HSE06 gives orthorhombic tridymite (SiO$_2$) (C222$_1$) (-1% [001] uniaxial strain) a lattice parameter a of 5.008 Å, a unit-cell edge length b of 8.883 Å, a c of 8.264 Å, a ρ of 2.171 g/cm³, an average nearest-neighbor distance ⟨d$_{NN}$⟩ of 1.605 Å and a minimum first-shell distance around O of 1.600 Å. Measurements on SiO2 (C2221) find a = 5.034, b = 8.755, c = 8.212 Å (diffraction, on the paper's own axes). Measurements on unstrained SiO2 (α-tridymite, C2221) find a density of 2.26 g/cm³ (natural mineral).

r2SCAN predicts that monoclinic BiGaO$_3$ (Cm) (under 12 GPa) (remark: doubtful: the cell may not be fully relaxed) has a lattice parameter a of 5.134 Å, a unit-cell edge length b of 5.134 Å, an average nearest-neighbor distance ⟨d$_{NN}$⟩ of 1.942 Å and a longest O bond length in the first coordination shell of 1.910 Å.

r2SCAN gives rhombohedral InAu$_2$Sb (R$\bar{3}$m) a lattice parameter a of 4.183 Å, a c of 18.11 Å, a ρ of 11.45 g/cm³, an average nearest-neighbor distance ⟨d$_{NN}$⟩ of 2.846 Å, a minimum first-shell distance around Sb of 2.851 Å and a longest Sb bond length in the first coordination shell of 2.851 Å.

r2SCAN predicts that CuZn2Al (Pmm2) has a lattice parameter a of 2.732 Å, a unit-cell edge length b of 4.246 Å, a c of 4.682 Å, a ρ of 6.767 g/cm³ and an average nearest-neighbor distance ⟨d$_{NN}$⟩ of 2.627 Å.

HSE06 gives tetragonal ordered Cs$_{0.5}$K$_{0.5}$MgSb (P4mm) a lattice parameter a of 4.871 Å, a c of 8.873 Å, a ρ of 3.662 g/cm³, an average nearest-neighbor distance ⟨d$_{NN}$⟩ of 3.190 Å and an average distance from Sb to its 4 nearest neighbors of 2.930 Å.

r2SCAN predicts that HfTi3Si2C6 (P3m1) (+1.5% biaxial strain in the (0001) plane) has a lattice parameter a of 3.335 Å, a c of 16.01 Å, a ρ of 4.849 g/cm³, an average nearest-neighbor distance ⟨d$_{NN}$⟩ of 1.982 Å, a minimum first-shell distance around Hf of 2.103 Å and a longest Hf bond length in the first coordination shell of 2.206 Å.

r2SCAN gives ilmenite TiFeO$_3$ a lattice parameter a of 5.083 Å, a c of 13.76 Å, a ρ of 4.909 g/cm³ and an average nearest-neighbor distance ⟨d$_{NN}$⟩ of 1.932 Å. Measurements on it find a = 5.093, c = 14.055 Å (ilmenite, 298 K, X-ray diffraction) and a density of 4.7 g/cm³ (ilmenite, from specific gravity).

r2SCAN gives rhombohedral ordered In$_{0.2}$Sc$_{0.2}$Al$_{0.6}$N (R3m) (+1.2% [0001] uniaxial strain) a lattice parameter a of 3.234 Å, a c of 40.69 Å, a ρ of 4.200 g/cm³, an average nearest-neighbor distance ⟨d$_{NN}$⟩ of 1.949 Å, a minimum first-shell distance around Sc of 2.035 Å and a longest Sc bond length in the first coordination shell of 2.152 Å.